Computed values

compound, symmetry, case, functional, remark, result, experimental value
CuCoC4N4Se4, I-4, -, LDA, doubtful: it includes the strain energy of another functional's geometry, ΔEf 0.4 eV atom⁻¹, -
ordered PbSe0.5Te0.5, No. 166, -, PET-OMAD-S (machine-learned potential), -, average volume per atom 31 Å³/atom, -
Pt6IrMn, No. 139, -, HSEsol, -, DOS near EF (about ±0.4 eV) 0.771 states/eV per atom; maximum site-projected spin moment 4.410 Bohr magnetons, -
ZnAg2La4Mg, No. 166, uniaxial strain ε = +1% along [0001], r2SCAN, -, mean lateral strain ε_lat -0.248 %, -
hexagonal gallium telluride, No. 194, under 6 GPa, rev-vdW-DF2, -, average volume per atom 26 Å³/atom, GaTe (C2/m) at ambient pressure: volume 29.94 Å³/atom (diffraction)
C12H12Te4, No. 12, under 4.5 GPa, r2SCAN+D3(BJ), -, average volume per atom 11 Å³/atom, -
Cs2Al2Se3S, Pm, -, PBEsol, -, ΔEf -1.2 eV atom⁻¹, -
Zn2As2O7, P-1, -, PBE0-1/3, -, calculated minimum direct energy gap 5.990 eV; median photon energy of the optical transitions 13.49 eV, -
In2V3Ta3, No. 107, -, PBEsol, -, compression modulus 157 GPa, -
CdCa2O3, No. 12, -, PBEsol, -, ΔEf -2.4 eV atom⁻¹, -
Mg4Ge3Se5Te2, No. 160, -, SCAN, -, calculated minimum direct energy gap 1.117 eV, -
Pt2FePd, Imm2, -, LDA, -, net magnetization 0.9 Bohr magnetons per atom, -
Ga6InN4As3, No. 160, +1% (0001) biaxial strain, r2SCAN+SOC, -, DOS near EF (about ±0.4 eV) 0.085 states/eV per atom, -
glaserite-type V2ErK3O8, No. 164, -, r2SCAN+SOC, -, calculated energy gap 3.2 eV, -
KTlO, C2/m, -1.2% uniaxial strain along [010], PBEsol, -, unit-cell edge length a 12.89 Å; unit cell dimension b 3.561 Å; unit-cell parameter c 6.259 Å; ρ 6.287 g/cm^3; mean NN distance 2.448 Å; shortest Tl–neighbor distance in the first coordination shell 2.352 Å, "KTlO (C2/m): a = 12.91, b = 3.625, c = 6.283 Å (on the paper's own axes)"
NiPt6Co2Fe3, No. 38, -, r2SCAN, doubtful: it includes the strain energy of another functional's geometry, ΔEf -0.3 eV atom⁻¹, -
RbLiH2Br2Cl2, C2, "+2.4% uniaxial strain along [010], other dimensions held", HSE06, -, calculated energy gap 5.6 eV, -
IrCu3, C2/m, on the lattice of IrNi3, PBEsol, -, DOS near EF (about ±0.2 eV) 0.628 states/eV per atom; mean Fermi velocity ⟨vF⟩ 4.156 10⁵ m/s, -
keatite (silica), -, uniaxial strain ε = -1.5% along [001], r2SCAN, -, calculated energy gap 6.3 eV, unstrained SiO2 (phase not stated): band gap 9.0 eV (300 K)
Cr2PtPdNi2, P4/mmm, -, PET-OMat-S (machine-learned potential), not the ground state, ΔEf 0.0 eV atom⁻¹, -
Ga4Al3SbAs6, R3m, -, r2SCAN, -, average volume per atom 24 Å³/atom, -
Fe2NbMg, No. 225, -, HISS, -, net magnetization 1.2 Bohr magnetons per atom, -
PdGeS4, No. 10, -, rev-vdW-DF2, -, average volume per atom 19 Å³/atom, -
Mg2AsN3, Cmce, on the lattice of Mg2PN3, r2SCAN, -, mean NN distance 1.821 Å; average of the 4 shortest interatomic distances from the As site 1.744 Å, -